DFT results

CuAlF$_{4}$ (space group P$\bar{4}$3m, cubic), external pressure of 4 GPa; DFT (r2SCAN); a-axis lattice constant 4.254 Å; density 3.591 g/cm^3; average nearest-neighbor distance 1.729 Å
Ce$_{2}$NOCl (space group P3m1, trigonal), P3m1-type order, 100% pairs of dissimilar atoms; DFT-PBEsol; a-axis lattice constant 3.924 Å; c lattice constant 6.987 Å; density 6.162 g/cm^3; average nearest-neighbor distance 2.442 Å
Ca$_{2}$PdPtAu$_{2}$Al$_{4}$ (space group Amm2, orthorhombic); DFT (r2SCAN); a-axis lattice constant 5.858 Å; b-axis lattice constant 5.869 Å; c lattice constant 11.38 Å; density 7.498 g/cm^3; average nearest-neighbor distance 2.649 Å
hcp Fe (space group P6$_{3}$/mmc, hexagonal), +2% axial strain in the [1$\bar{1}$00] direction; DFT (r2SCAN); a-axis lattice constant 2.467 Å; c lattice constant 3.831 Å; density 9.301 g/cm^3; average nearest-neighbor distance 2.380 Å; d$_{min}$(Fe–first shell) 2.380 Å; longest Fe bond length in the first coordination shell 2.467 Å; vs lab value: unstrained Fe (alpha, Im-3m): density 7.874 g/cm³
TaP (space group I4$_{1}$md, tetragonal), -1% axial strain in the [001] direction; DFT (r2SCAN); a-axis lattice constant 3.330 Å; c lattice constant 11.30 Å; density 11.23 g/cm^3; average nearest-neighbor distance 2.519 Å; d$_{min}$(Ta–first shell) 2.519 Å; longest Ta bond length in the first coordination shell 2.533 Å; vs lab value: unstrained TaP (NbAs type, I41md): a = 3.319, c = 11.341 Å; unstrained TaP (tetragonal, I41md): density 11.15 g/cm³ (theoretical density)
MnRuRhGa (space group R3m), at 3 GPa; DFT-PBEsol; a-axis lattice constant 4.185 Å; c lattice constant 10.25 Å; density 10.53 g/cm^3; average nearest-neighbor distance 2.554 Å; d$_{min}$(Ru–first shell) 2.546 Å; longest Ru bond length in the first coordination shell 2.569 Å
BaTiRuO$_{6}$ (space group P312, trigonal); DFT (r2SCAN); a-axis lattice constant 5.191 Å; c lattice constant 5.686 Å; density 4.783 g/cm^3; average nearest-neighbor distance 2.006 Å
C$_{8}$H$_{16}$N$_{2}$O$_{8}$S$_{2}$ (space group P$\bar{1}$, triclinic), external pressure of 4.5 GPa; HSE06+D3; a-axis lattice constant 5.088 Å; b-axis lattice constant 6.100 Å; c lattice constant 9.789 Å; density 1.949 g/cm^3; average nearest-neighbor distance 1.139 Å; d$_{min}$(H–first shell) 1.023 Å; vs lab value: C8H16N2O8S2 (P-1): a = 5.275, b = 6.651, c = 10.44 Å (single crystal, 295 K, single-crystal X-ray diffraction, on the paper's own axes)
C12H14MnN4O14 (space group P-1), at 1.5 GPa; r²SCAN+rVV10; a-axis lattice constant 7.019 Å; b-axis lattice constant 7.639 Å; c lattice constant 8.177 Å; density 2.106 g/cm^3; average nearest-neighbor distance 1.163 Å; d$_{min}$(Mn–first shell) 2.007 Å
TiAu$_{2}$ (space group I4/mmm, tetragonal); DFT-PBEsol; a-axis lattice constant 3.413 Å; c lattice constant 8.457 Å; density 14.89 g/cm^3; average nearest-neighbor distance 2.788 Å; d$_{min}$(Au–first shell) 2.788 Å; longest Au bond length in the first coordination shell 2.833 Å; vs lab value: a = 3.419 Å
CsKUBr$_{6}$ (space group F$\bar{4}$3m, cubic), (111) in-plane biaxial strain of +0.5%; DFT-PBEsol; a-axis lattice constant 10.91 Å; density 4.555 g/cm^3; average nearest-neighbor distance 2.990 Å; d$_{min}$(K–first shell) 3.842 Å; longest K bond length in the first coordination shell 3.867 Å; strain along the (111) plane normal -0.341 %
ordered TaVSi$_{2}$As$_{1.5}$P$_{0.5}$ (space group I4mm, tetragonal); DFT (r2SCAN); a-axis lattice constant 4.851 Å; c lattice constant 15.23 Å; density 7.707 g/cm^3; average nearest-neighbor distance 2.545 Å
LiLu2NbO6 (space group P21/c), -0.8% biaxial strain in the (010) plane; hybrid DFT (HSE06); a-axis lattice constant 5.213 Å; b-axis lattice constant 5.531 Å; c lattice constant 9.359 Å; density 7.837 g/cm^3; average nearest-neighbor distance 2.019 Å; d$_{min}$(Lu–first shell) 2.167 Å
MnWO4 (space group No. 13); DFT (r2SCAN); a-axis lattice constant 4.787 Å; b-axis lattice constant 5.754 Å; c lattice constant 5.004 Å; density 7.297 g/cm^3; average nearest-neighbor distance 1.894 Å; lattice parameter β (conventional cell) 91.09 deg; vs lab value: a = 4.823, b = 5.753, c = 4.992 Å (monoclinic wolframite, 1.5 K, diffraction, on the paper's own axes), density 7.1 g/cm³ (huebnerite)
HgGa$_{4}$As$_{4}$Se (space group R3m, rhombohedral); DFT (r2SCAN); a-axis lattice constant 4.046 Å; c lattice constant 50.54 Å; density 5.965 g/cm^3; average nearest-neighbor distance 2.459 Å
WSn$_{2}$S$_{6}$ (space group C2/m, monoclinic), +2% axial strain in the [010] direction; r²SCAN+rVV10; a-axis lattice constant 15.96 Å; b-axis lattice constant 3.597 Å; c lattice constant 7.244 Å; density 5.003 g/cm^3; average nearest-neighbor distance 2.471 Å; d$_{min}$(W–first shell) 2.366 Å
WTiSn2Se8 (space group C2/m); DFT (r2SCAN); a-axis lattice constant 13.07 Å; b-axis lattice constant 7.824 Å; c lattice constant 7.206 Å; density 5.923 g/cm^3; average nearest-neighbor distance 2.582 Å; lattice parameter β (conventional cell) 123.1 deg
ordered Hf$_{0.5}$Ti$_{0.5}$Si$_{2}$ (space group F222, orthorhombic), (001) in-plane biaxial strain of +2.4%; DFT (r2SCAN); a-axis lattice constant 5.030 Å; b-axis lattice constant 8.624 Å; c lattice constant 8.656 Å; density 5.991 g/cm^3; average nearest-neighbor distance 2.586 Å; d$_{min}$(Si–first shell) 2.565 Å
La2Zr2S7 (space group Fd-3m); DFT (r2SCAN); a-axis lattice constant 13.00 Å; density 4.143 g/cm^3; average nearest-neighbor distance 2.623 Å
MnTeS$_{2}$ (space group R$\bar{3}$m, rhombohedral); DFT-PBEsol; a-axis lattice constant 3.350 Å; c lattice constant 23.50 Å; density 5.378 g/cm^3; average nearest-neighbor distance 2.392 Å; d$_{min}$(S–first shell) 2.296 Å; longest S bond length in the first coordination shell 2.296 Å
TaMo2S3Se3 (space group Cm), +0.5% biaxial strain in the (001) plane; r²SCAN+D3(BJ); a-axis lattice constant 12.68 Å; b-axis lattice constant 3.318 Å; c lattice constant 9.797 Å; density 6.602 g/cm^3; average nearest-neighbor distance 2.461 Å; d$_{min}$(Ta–first shell) 2.433 Å
Ni$_{3}$PO$_{7}$ (space group R3m, rhombohedral); DFT (r2SCAN) (remark: not the ground state; doubtful); a-axis lattice constant 7.825 Å; c lattice constant 6.503 Å; density 4.609 g/cm^3; average nearest-neighbor distance 1.668 Å
NiAgCu$_{2}$Al$_{6}$ (space group P3m1, trigonal); DFT (r2SCAN); a-axis lattice constant 4.151 Å; c lattice constant 10.04 Å; density 5.051 g/cm^3; average nearest-neighbor distance 2.455 Å
MgZrZn (space group P4/nmm, tetragonal); DFT (r2SCAN); a-axis lattice constant 3.121 Å; c lattice constant 12.01 Å; density 5.133 g/cm^3; average nearest-neighbor distance 2.855 Å; d$_{min}$(Mg–first shell) 2.809 Å; longest Mg bond length in the first coordination shell 3.175 Å
C$_{4}$H$_{8}$N$_{3}$O$_{4}$P (space group P1, triclinic); HSE06+D3; a-axis lattice constant 4.538 Å; c lattice constant 6.582 Å; density 1.697 g/cm^3; average nearest-neighbor distance 1.156 Å; vs lab value: a = 4.562, b = 6.474, c = 6.593 Å (single crystal, 293 K, single-crystal X-ray diffraction, on the paper's own axes)
GdCdAsO (space group P4/nmm, tetragonal); DFT-PBEsol; a-axis lattice constant 4.080 Å; c lattice constant 8.976 Å; density 8.015 g/cm^3; average nearest-neighbor distance 2.522 Å; d$_{min}$(Gd–first shell) 2.298 Å; longest Gd bond length in the first coordination shell 2.298 Å
PtSi$_{2}$ (space group C2/m, monoclinic); DFT (r2SCAN); a-axis lattice constant 8.154 Å; b-axis lattice constant 3.785 Å; c lattice constant 7.174 Å; density 8.871 g/cm^3; average nearest-neighbor distance 2.410 Å; lattice parameter β (conventional cell) 121.8 deg
ZrHf$_{4}$Co (space group P4/mmm, tetragonal), +1.2% axial strain in the [001] direction; DFT (r2SCAN); a-axis lattice constant 3.159 Å; c lattice constant 12.10 Å; density 11.88 g/cm^3; average nearest-neighbor distance 2.919 Å; d$_{min}$(Zr–first shell) 3.159 Å; longest Zr bond length in the first coordination shell 3.244 Å
YLuCl2Br4 (space group C2), +1.5% biaxial strain in the (001) plane; HSE06+D3; a-axis lattice constant 7.203 Å; b-axis lattice constant 12.13 Å; c lattice constant 6.953 Å; density 3.790 g/cm^3; average nearest-neighbor distance 2.692 Å; d$_{min}$(Y–first shell) 2.649 Å
CuMnO$_{2}$ (space group P$\bar{1}$, triclinic), +1% axial strain in the [100] direction; DFT (r2SCAN); a-axis lattice constant 2.907 Å; b-axis lattice constant 3.128 Å; c lattice constant 5.873 Å; density 5.421 g/cm^3; average nearest-neighbor distance 1.856 Å; d$_{min}$(Cu–first shell) 1.831 Å; vs lab value: CuMnO2 (P-1): a = 2.88 Å (2 K, neutron powder diffraction, on the paper's own axes); unstrained CuMnO2 (crednerite, C2/m): density 5.46 g/cm³ (calculated from X-ray cell)
Mo$_{2}$Co$_{3}$Si$_{4}$ (space group Imm2, orthorhombic), (001) in-plane biaxial strain of +3.6%; DFT (r2SCAN); a-axis lattice constant 3.985 Å; b-axis lattice constant 12.01 Å; c lattice constant 5.314 Å; density 6.282 g/cm^3; average nearest-neighbor distance 2.384 Å; d$_{min}$(Mo–first shell) 2.388 Å
delta-GaSe (space group P63mc); HSE06+D3; a-axis lattice constant 3.760 Å; c lattice constant 32.71 Å; density 4.932 g/cm^3; average nearest-neighbor distance 2.453 Å; d$_{min}$(Se–first shell) 2.457 Å; longest Se bond length in the first coordination shell 2.458 Å; vs lab value: a = 3.755, c = 31.99 Å (δ, single crystal, X-ray diffraction); GaSe (hexagonal, P63/mmc): density 5.03 g/cm³